Formula; Symmetry; System; Method; Remark; Result; expt.
As4O2Se3S; P1, No. 1; -; HSE06+D3(BJ); -; calculated Eg 0.86 eV; -
Si2C3; C2/m, No. 12; -; HSE06; -; E_form 0.63 eV per atom; -
D022 Al3Ta; I4/mmm, No. 139; biaxially strained by +2% in the (001) plane; HSE06; -; calculated Eg 0.00 eV; unstrained Al3Ta (I4/mmm): band gap = 0 eV (metallic, no gap)
CaMoO4; P21/c; -; HSE06; -; calculated Eg 6.20 eV; CaMoO4 (tetragonal scheelite, I41/a): band gap = 3.79 eV (powder, UV-vis diffuse reflectance)
LuY3Ba4O10; Cm, No. 8; -; r2SCAN; -; volume 18.4 A^3/atom; -
AgAu5; Cmmm, No. 65; +0.5% uniaxial strain parallel to [010]; PBEsol; -; volume 16.9 A^3/atom; -
Th3N4; R-3m, No. 166; -; HSE06; -; calculated Eg 2.33 eV; band gap = 1.7 eV
InAgRb2Cl6 double perovskite; -; -; r2SCAN+D3(BJ); -; volume 27.7 A^3/atom; -
Pb5Si3; P-43m, No. 215; -; SOGGA; -; DOS within ~0.2 eV of EF 0.166 states/eV per atom; -
AlAgSiTe2Se2; C2, No. 5; -; r2SCAN; doubtful; directionally averaged hole effective mass (harmonic mean) 1.006 mₑ; -
CuGa2S3Br; Cm; -; HSE06; -; calculated Eg 2.21 eV; -
BiAlO4; P3121, No. 152; -; PBEsol; -; volume 15.4 A^3/atom; -
ZrRh2Pd; P4/mmm; -; WC; -; E_form -0.71 eV per atom; -
Sn3Ca2O8; C2/m, No. 12; -; mBEEF; -; calculated Eg 3.23 eV; -
MoSn3S6Se2; C2/m; -; r2SCAN+SOC; -; calculated Eg 0.00 eV; -
InCu2Ni; P4/mmm, No. 123; -; TPSS; -; volume 13.3 A^3/atom; -
ZrSe2; R-3m, No. 166; biaxially strained by -0.75% in the (0001) plane; HSE06+D3; -; volume 26.4 A^3/atom; -
CuPdPtHf; I-4m2, No. 119; -; r2SCAN; -; volume 15.4 A^3/atom; -
D022 Ni3Mo; I4/mmm, No. 139; -; HSE06; -; ΘD (elastic) 474.9 K; -
NiCa4; Pm-3m, No. 221; -; HSE06; without LO-TO splitting; ω_max(Γ) 193 cm-1; -
WMoO5; Amm2, No. 38; -; r2SCAN; -; volume 13.1 A^3/atom; -
GaS; R3m, No. 160; biaxially strained by -1.5% in the (0001) plane; PET-OMat-S+D3(BJ) (machine-learned potential); -; "strain energy per atom 4.245 meV atom⁻¹; mean biaxial stress (tension positive) -2.169 GPa"; -
Hf4AlAsN2; P-6m2; -; LDA; -; DOS within ~0.2 eV of EF 0.305 states/eV per atom; -
D03 GaFe3; Fm-3m, No. 225; sheared by +6.75% between the [001] and [110] axes; PBEsol; without LO-TO splitting; ω_max(Γ) 322 cm-1; -